Simulation summary

Na₂Cd₂OTe₂ (I4/mmm) by DFT-r2SCAN -> atomic volume 23 Å³/atom
NaCaBi (P4/nmm) by DFT-r2SCAN -> half-Heusler (C1_b) relative energy E_rel -2 meV per atom
Nb2VO6 (P42/mnm) by r²SCAN+U -> atomic volume 12 Å³/atom
Ag₂HfGeO₅ (Pnma) by DFT-r2SCAN -> atomic volume 13 Å³/atom
Pt3GeSe5 (P-1) by r²SCAN+rVV10 -> ΔH_f -0.4 eV/atom
VOI (Pmmn) by DFT-HSE06 -> theoretical direct gap E_g^dir 1.89 eV
LaPd₆Si₃ (P4/mmm) by DFT-r2SCAN -> net spin moment 0.0 μ_B/atom
VO(AsO₄) (Pnma) by DFT-r2SCAN -> ΔH_f -1.9 eV/atom
hexagonal VSi₂(21-31) surface by DFT-r2SCAN -> surface energy per unit area 2.2 J m⁻²
MgAu(001) surface (I4₁/amd) by DFT-r2SCAN -> vacuum work function 4.0 eV
Cu₇O₄(AsO₄)F₄ (Fdd2) by DFT-r2SCAN -> ρ_calc 5.64 g/cm3, energy above the lowest-energy combination of other phases 54 meV per atom, atomisation energy per atom 3.94 eV/atom
Hg2SnSiAs4 (I-4) by r²SCAN+rVV10 -> net spin moment 0.0 μ_B/atom
CuFeSc₂O₅ (P-6m2) by r²SCAN+U -> energy above the lowest-energy combination of other phases 45 meV per atom
MgO (Pm-3m) by DFT-r2SCAN -> ΔH_f -2.2 eV/atom; vs observed: MgO (periclase, Fm-3m): formation enthalpy -143.84 kcal/mol
Ag₂BiIO₆ (R-3) by r²SCAN+rVV10 -> theoretical electronic band gap 1.5 eV
Sr₄ScO₅ (I4/m) by DFT-r2SCAN -> atomic volume 18 Å³/atom
Fe₃Co₄Sn (P4/mmm) by DFT-r2SCAN -> B_0 185 GPa
Ta2Te3 (C2/m) by the learned potential PET-MAD, at its own relaxed structure and not DFT's -> mean atomic volume of the MLFF-optimized structure 27.93 Å³/atom, formation energy from a machine learning potential at its own optimized geometries -0.426 eV/atom, ML-potential decomposition energy (negative if stable, all structures relaxed with the same potential) -26 meV per atom; vs observed: volume 25.83 Å³/atom (diffraction)
Ge3N4 (I-43d) by DFT-r2SCAN -> B_0 206 GPa; vs observed: Ge3N4 (Fd-3m): bulk modulus 254 GPa (room-temperature compression curve)
FeIr2 (P-3m1) by DFT-r2SCAN -> atomic volume 14 Å³/atom
MgScVS4 (Cm) by r²SCAN+rVV10 -> ΔH_f -1.6 eV/atom
NbWCo (Imma) by DFT-r2SCAN -> maximum spin polarization of the current over all directions 2 %, maximal altermagnetic spin-splitting energy 0.69 eV, mean altermagnetic band splitting 0.116 eV, E(lowest non-altermagnetic order) − E(lowest altermagnetic order) 1.1 meV per magnetic atom
Bi₂CuInO₆ (Pbca) by HSE06+D3 -> theoretical direct gap E_g^dir 1.61 eV, ρ_calc 8.66 g/cm3
Sr2FeAuS4 (P4/mmm) by DFT-r2SCAN -> largest atom-resolved magnetic moment 3.10 μ_B, net magnetization 0.00 T, magnitude of the spin polarization at the Fermi level 0.00 %, lowest energy among non-FM spin configurations, referenced to FM -14 meV per magnetic atom